formula & symmetry & system & expt. & theory & remark & result \\
\hline
Na$_{2}$MgTiS$_{4}$ & I$\bar{4}$2m & - & - & PET-MAD-S 1.6+D3(BJ) (machine-learned potential) & - & single-crystal elastic constant C44 4.35 GPa; Voigt-Reuss-Hill Poisson ratio ν$_{VRH}$ 0.353 \\
CuBS$_{2}$ & I$\bar{4}$2d & +2.25% [110]/[001] shear strain & CuBS2 (I-42d): optical gap 3.61 eV (at an unstated temperature, by diffuse reflectance, on a powder) & HSE06 & - & calculated bandgap energy 2.8 eV \\
CoPtF$_{6}$ & R$\bar{3}$ & - & volume 12.46 Å³/atom (diffraction) & vdW-DF-C09 & - & atomic volume 12 Å3/atom \\
CaMgCu$_{2}$Sb$_{2}$ & P$\bar{3}$m1 & - & - & WC & - & R(589 nm) 52.72 %; RI at 589 nm 4.893; extinction coefficient at 589 nm 2.582; RI at 193 nm 0.982; extinction coefficient at 193 nm 2.313 \\
ordered HgS$_{0.25}$Se$_{0.25}$Te$_{0.5}$ & Fmm2 & - & - & SOGGA11 & - & calculated bandgap energy 0.2 eV \\
CsNa2SbSe4 & I-42m & -0.8% uniaxial strain along [100] & - & PBEsol+D3(BJ) & - & CBM effective mass 0.38 m_e \\
ordered Nb$_{0.375}$Ta$_{0.625}$ & P4/mmm & - & - & r²SCAN & - & RI at 193 nm 1.005; extinction coefficient at 193 nm 3.107 \\
BaPd$_{2}$Ga & R$\bar{3}$m & - & - & PBEsol+DMFT & - & largest persistent d-electron local moment in the paramagnet 0.000 μ_B; largest instantaneous d-electron local moment 0.599 μ_B; quasiparticle mass renormalization 1.006 \\
rubidium lithium molybdate (RbLiMoO$_{4}$) & P31c & - & - & PBEsol & - & atomic volume 18 Å3/atom \\
Mn$_{3}$FeB$_{3}$C & Pm & ε$_{biax}$ = +1.6% in the (001) plane & - & r²SCAN & - & net spin moment 1.1 μB per atom \\
Ba$_{2}$IrAu & R3m & ε$_{biax}$ = -1.2% in the (0001) plane & - & PBEsol & doubtful: the average over energy may be far from the value at the Fermi level itself, and can even change the other way & DOS within ~0.2 eV of E$_{F}$ 0.673 states/eV per atom \\
Pd2AgSn & Pmmm & - & - & PBEsol & - & atomic volume 16 Å3/atom \\